First-principles data

MgFeO3 (R-3) (+1.5% biaxial strain in the (0001) plane) was studied in DFT-PBE, where its average DOS within approximately ±0.2 eV of the Fermi level equals 0.598 states/eV per atom, its near-EF spin polarization equals -100 %, its maximum site-projected spin moment equals 1.711 μB, its E_strained − E_unstrained equals 4.507 meV/atom and its mean biaxial stress (tension positive) equals 5.081 GPa.
Within DFT-PBE, Co6Pd14Sb7 (R-3, no. 148) is found to have a lattice parameter a of 11.71 Å and a c-axis lattice parameter of 10.91 Å.
K2TaNbSe6 (P4/mmm) was studied in WC, where its formation enthalpy equals -0.83 eV/atom.
Within DFT-PBEsol, ordered Sn0.5625Si0.4375 (Pm, no. 6) is found to have a formation enthalpy of 0.16 eV/atom.
ScSr2VO6 (P4/mmm, no. 123) (at 2 GPa) was studied in DFT-PBE, where its average DOS within approximately ±0.2 eV of the Fermi level equals 0.122 states/eV per atom.
Within DFT-PBEsol, LaYNb2O8 (P2, no. 3) (+1.5% biaxial strain in the (100) plane, other dimensions held) is found to have a CBM effective mass of 1.86 m0.
Measurements on GaN (F-43m) find a Young's modulus of 293 GPa (film, Berkovich nanoindentation). Measurements on GaN (P63mc) find a shear modulus of 120 GPa (isotropic average). Within GFN1-xTB (tight binding), cubic GaN is found to have a Hill shear modulus of 54.43 GPa and a VRH-averaged elastic modulus E of 137.6 GPa.
AgAl7 (Pmmm) was studied in DFT-PBEsol, where its calculated density equals 3.781 g/cm³, its average nearest-neighbor distance equals 2.832 Å, its lattice parameter a equals 2.838 Å, its b lattice parameter equals 3.980 Å, its c-axis lattice parameter equals 11.54 Å and its mean Ag-site bond distance (CN = 12) equals 2.849 Å.
CdSnO3 (Cm, no. 8) (+2% biaxial strain in the (100) plane) was studied in DFT-PBE, where its distance from Cd to its farthest first-shell neighbor equals 2.339 Å and its (100) out-of-plane strain equals -1.544 %.
Within DFT-PBEsol, Ga3ScAl2N6 (P31m, no. 157) (+0.5% biaxial strain in the (0001) plane) is found to have a CBM effective mass of 0.23 m0.
Zn7S4Se3 (R3m, no. 160) (+1.2% biaxial strain in the (0001) plane) was studied in DFT-PBEsol, where its volume per atom equals 20.9 Å³ per atom.
Within revPBE, TiNb3O8 (Immm, no. 71) (at 16 GPa) is found to have an average DOS within approximately ±0.4 eV of the Fermi level of 0.481 states/eV per atom.